Simulation summary

According to DFT-HSE06, LuTaO$_{4}$ (I4$_{1}$/amd) has a computed least direct gap of 5.89 eV.
According to DFT-PBE, ThCo$_{2}$Be$_{2}$ (I4/mmm) has a density of 8.92 g/cm³, an energy above competing phases of 35 meV/atom, a cohesive energy of 5.02 eV/atom and a states at Fermi level of 0.47 per eV per atom.
At the DFT-r2SCAN level, Lu3Co8Zn (R-3m) (remark: the magnetic order is undecided) shows a largest atomic moment of 1.76 μB, a magnetisation of 0.00 T, a size of the spin polarisation at Fermi level of 0.0 % and a lead of parallel spins over the best other order of -2 meV per magnetic atom.
At the DFT-r2SCAN level, Na$_{2}$CdSn (P6$_{3}$/mmc) shows a bulk modulus of 27 GPa.
According to DFT-r2SCAN, Th$_{3}$Sn (Pm$\bar{3}$m) has a density of 11.22 g/cm³, a cohesive energy of 5.61 eV/atom and a states at Fermi level of 1.19 per eV per atom.
At the DFT-HSE06 level, LiBN$_{2}$H$_{6}$ (C2) shows a volume of 8 Å³/atom.
At the r2SCAN+U+rVV10 level, Mn$_{3}$W$_{2}$Br$_{12}$ (P3) shows an energy of formation of -0.9 eV/atom.
According to DFT-HSE06, CsLuW$_{2}$O$_{8}$ (P$\bar{3}$m1) has a computed least direct gap of 6.43 eV and a density of 5.11 g/cm³.
According to DFT-r2SCAN, Na$_{2}$MnSn (P6/mmm) has a volume of 36 Å³/atom.
At the DFT-r2SCAN level, Na$_{7}$Bi$_{3}$O$_{10}$ (P$\bar{1}$) shows an energy of formation of -1.5 eV/atom.
According to DFT-r2SCAN, Cs$_{2}$Rh$_{2}$Sn$_{3}$O$_{10}$ (C2/m) has a computed least direct gap of 1.16 eV.
According to DFT-r2SCAN, KCoNiAs$_{2}$ (I$\bar{4}$m2) has a largest atomic moment of 1.40 μB, a magnetisation of 0.00 T, a size of the spin polarisation at Fermi level of 0.0 % and a lead of parallel spins over the best other order of -23 meV per magnetic atom.
According to DFT-r2SCAN, MnMoN$_{2}$ (Pca2$_{1}$) has an energy of formation of -0.6 eV/atom.
According to r2SCAN+rVV10, KHgSb (P63/mmc) has an energy of formation of -0.4 eV/atom.
According to r2SCAN+rVV10, RbAu$_{3}$S$_{2}$ (Cmcm) has an energy of formation of -0.4 eV/atom.
At the DFT-r2SCAN level, CsAgCl$_{2}$ (P4/mmm) shows a volume of 40 Å³/atom. When CsAgCl2 (Cmcm) is measured, the volume is 29.84 Å³/atom (diffraction).